DFT results

crystal  symmetry  case  theory  result  expt.
Zr$_{4}$CoHg  No. 97  -  MACE-MPA-0 (machine-learned potential)  modulus of rigidity (Hill average) 20.05 GPa; Hill Young's modulus E$_{H}$ 56.80 GPa; stiffness matrix element C11 139.7 GPa; stiffness matrix element C12 117.3 GPa; stiffness matrix element C13 86.56 GPa; stiffness matrix element C33 160.8 GPa  -
wurtzite InAs  P63mc  -  PET-OMat-S (machine-learned potential)  atomic volume 29.7 Å³ per atom  InAs (F-43m): volume 27.79 Å³/atom (diffraction)
Zr$_{3}$Cu$_{4}$Pb$_{2}$  No. 189  -  DFT-PBEsol  atomic volume 17.9 Å³ per atom  -
calcite LuBO$_{3}$  No. 167  -1% equibiaxial strain in (0001)  PBE+D3(BJ)  computed energy band gap 5.12 eV  -